Simulation summary

NaLaTi2O6 (sodium lanthanum titanium oxide) (space group P4/mmm) by LAK → E_f -3.4 eV atom⁻¹
GeC (space group P-6m2) by LDA (remark: doubtful: it includes the strain energy of another functional's geometry) → energy per atom referenced to the P63/mmc structure 651.9 meV atom⁻¹
W2MoNbSe8 (tungsten molybdenum niobium selenide) (space group P3m1), at 4 gigapascals by PBE+D3(BJ) → theoretical E_g 0.0 eV
Zr6MnTe2 (zirconium manganese telluride) (space group P-62m) by r²SCAN → theoretical E_g 0.0 eV
MnV3F14 (manganese vanadium fluoride) (space group C2/m) by PBE+U → theoretical E_CBM − E_VBM over the mesh k-points only (may exceed the true E_g, taken as 0 if below 0.1 eV) 0.75 eV
HfO2 (hafnium oxide) (space group C2/m), (100) in-plane biaxial strain of +0.8% by r²SCAN → V/N 14 A^3/atom; vs lab value: unstrained HfO2 (P21/c): volume 11.53 Å³/atom (diffraction)
spinel ZnNi2O4, non-spin-polarized by GGA-PBEsol (remark: doubtful: it includes the strain energy of another functional's geometry) → relative energy E_rel (FM-initialized state taken as zero) 72.00 meV per Ni atom
ThZn2 intermetallic (space group P6/mmm) by r²SCAN → V/N 21 A^3/atom; vs lab value: volume 21.23 Å³/atom (diffraction)
MgCuZnO3 (magnesium copper zinc oxide) (space group P3m1) by MACE-MPA-0 (machine-learned potential) → minimum optical phonon frequency ω_min at the Γ point (imaginary modes negative) 68.30 1/cm
Cu2ScGaO4 (copper scandium gallium oxide) (space group Imm2) by SevenNet-0 (machine-learned potential) (remark: without LO-TO splitting) → highest phonon wavenumber at q = 0 (without LO–TO splitting) 715 1/cm
MnPdNi2 intermetallic (space group Pmmm) by r²SCAN → density of states N(E) averaged over approximately E_F ± 0.4 eV 0.963 states/eV per atom, highest spin moment of any atom 3.551 μB
La2Au2GeIn (space group P3m1), under uniaxial strain of +3% in the [1-100] direction, other dimensions fixed by GGA-PBEsol → density of states N(E) averaged over approximately E_F ± 0.2 eV 0.719 states/eV per atom, strain energy E_s 8.636 meV atom⁻¹, σ_uniaxial (tensile > 0) 3.621 GPa
zinc-blende GaAs (space group F-43m), -1% biaxial strain in the (110) plane by PW91 → electron effective mass 0.03 m₀; vs lab value: unstrained GaAs (zinc blende, F-43m): electron mass 0.067 m_e (literature value)
Zn2Cr3MnO8 (space group C2/m) by PBE+U → E_f -2.2 eV atom⁻¹
SnCdO2 (tin cadmium oxide) (space group P4mm), same cell size and shape as SnZnO2 by r²SCAN+D3(BJ) → electron effective mass 0.33 m₀
BeO (space group P42/mnm), +2% biaxial strain in the (001) plane, other dimensions held by GGA-PBEsol (remark: without LO-TO splitting) → highest phonon wavenumber at q = 0 (without LO–TO splitting) 943 1/cm; vs lab value: unstrained BeO (bromellite, P63mc): highest zone-centre phonon 1097 cm⁻¹ (Raman)